{"compound": "InPO4", "space_group": "I41/amd", "measured": "InPO4 (Cmcm): bulk modulus 97 GPa (powder, synchrotron XRD in a diamond anvil cell)", "method": "PET-OMAD-S (machine-learned potential)", "bulk modulus [GPa]": 149}
{"compound": "LaO", "space_group": "Fm-3m, #225", "method": "r2SCAN meta-GGA", "bulk modulus [GPa]": 135}
{"compound": "Pt5Ag3", "space_group": "R-3m, #166", "method": "PET-MAD-S 1.6 (machine-learned potential)", "bulk modulus [GPa]": 181}
{"compound": "CrNi5", "space_group": "P4/mmm", "method": "DFT (PBEsol)", "bulk modulus [GPa]": 241}
{"compound": "MgBeGe2As4", "space_group": "I-4", "method": "PET-OMAD-S (machine-learned potential)", "bulk modulus [GPa]": 61}
{"compound": "Ca2AgZn", "space_group": "P4/mmm, #123", "method": "PET-OMat-S (machine-learned potential)", "bulk modulus [GPa]": 33}
{"compound": "NbW5", "space_group": "P-3m1", "method": "SevenNet-l3i5 (machine-learned potential)", "bulk modulus [GPa]": 295}
{"compound": "IrRh3Cu", "space_group": "Cm, #8", "method": "PET-OMat-S (machine-learned potential)", "bulk modulus [GPa]": 236}